GGA-PBE gives Ag2SeS4 (#42) a volumetric mass density of 3.17 g/cc, a signed distance to the hull of all other phases (positive above) of 30 meV per atom and a cohesive energy of the solid of 2.85 eV per atom. r²SCAN gives Nb5AuBeSi (Fmmm) a magnetization M of 0.00 Bohr magnetons per atom. Experimentally, CdGeO3 (C2/c) has a volume of 12.98 Å³/atom (diffraction). r²SCAN gives CdGeO3 (C2/c) a V/N of 13.0 A^3/atom. HSE predicts that WTeO6 (#155) has a calculated direct band gap of 3.30 eV. GGA-PBE predicts that RbAlGeO4 (Cc) has a formation energy from the elements of -2.24 eV per atom. r²SCAN gives CuReN2 (#194) a V/N of 10.7 A^3/atom. r²SCAN predicts that Hf8MnPd3 (#123) has a formation energy from the elements of -0.38 eV per atom. r²SCAN+U predicts that RbCrF5 (#83) has a site magnetic moment (max.) of 1.61 Bohr magnetons, a magnetization of 0.00 T and a FM stabilisation energy against the most favourable competing order of -10 meV per magnetic atom. LAK gives Sr2BeP2 (#72) a magnetization M of 0.00 Bohr magnetons per atom. r²SCAN+D4 predicts that SiPNCl6 (#2) has a magnetization M of 0.00 Bohr magnetons per atom. r²SCAN gives Mn4Co3Al (#229) a formation energy from the elements of -0.22 eV per atom. PBEsol+DMFT at 600 K gives FeO (Pnma) (double counting: following, kelvin: 600) a proportion of states on the magnetic ions at the poorer edge of the DMFT band gap, defined as 0 if the gap is absent or set by a broad band of 0.0 %.